zinc peroxide (Pa-3) by GW (G0W0 from r2SCAN) => theoretical widest gap near the Fermi level 5.148 eV, theoretical gap between filled and empty levels 5.148 eV [measured: ZnO2 (Pa-3): band gap = 4.5 eV (nanostructure, optical measurement)]